CrRhSb (Pnma) was studied in r2SCAN, where its theoretical bandgap energy equals 0.00 eV.
YbThIr (Cmcm) was studied in r2SCAN+rVV10, where its theoretical bandgap energy equals 0.00 eV.
Within HSE06, cubic Ag$_3$NbS$_4$ (P$\bar{4}$3m) is found to have a theoretical bandgap energy of 2.56 eV.
trigonal Tl$_2$SrXeS$_2$ (P3m1) was studied in rev-vdW-DF2, where its theoretical bandgap energy equals 1.04 eV.
tetragonal ZnGa$_8$As$_9$ (I$\bar{4}$m2) was studied in r2SCAN, where its theoretical bandgap energy equals 0.00 eV.
Within HSE06, ZnBeTe2 (Pna21) is found to have a theoretical bandgap energy of 2.75 eV.
tetragonal La$_2$ZnO$_4$ (I4/mmm) was studied in HSE06, where its theoretical bandgap energy equals 2.12 eV.
hexagonal AuMoS$_2$ (P$\bar{6}$m2) was studied in PBE, where its theoretical bandgap energy equals 0.00 eV.
Within HSE06, tetragonal AuCl (I4$_1$/amd) is found to have a theoretical bandgap energy of 2.14 eV.
GaAl3O6 (R3) was studied in HSE06, where its theoretical bandgap energy equals 6.82 eV. When GaAl3O6 (alloy, R-3c) is measured, the band gap is 7.88 eV (film, XPS energy-loss onset).
Within HSE06, cubic Y$_3$Ga$_5$O$_{12}$ (Ia$\bar{3}$d) is found to have a theoretical bandgap energy of 5.35 eV. When it is measured, the band gap is 6.6 eV (garnet, 298 K).
Within HSE06, tetragonal BiPO$_4$ (I4$_1$/amd) is found to have a theoretical bandgap energy of 5.89 eV. Experiment gives BiPO4 (P21/c) a band gap of 3.92 eV (powder, diffuse reflectance).
tetragonal HfGeS (P4/nmm) was studied in HSE06, where its theoretical bandgap energy equals 0.00 eV.
Tl3SbO4 (P2/c) was studied in HSE06, where its theoretical bandgap energy equals 1.48 eV.
rhombohedral Ba$_2$AlSbO$_6$ (R$\bar{3}$m) was studied in HSE06, where its theoretical bandgap energy equals 4.39 eV.
monoclinic K$_2$Sn$_2$S$_5$ (C2/c) was studied in HSE06+D3, where its theoretical bandgap energy equals 2.54 eV. Experiment gives K2Sn2S5 (C2/c) a band gap of 2.36 eV (monoclinic).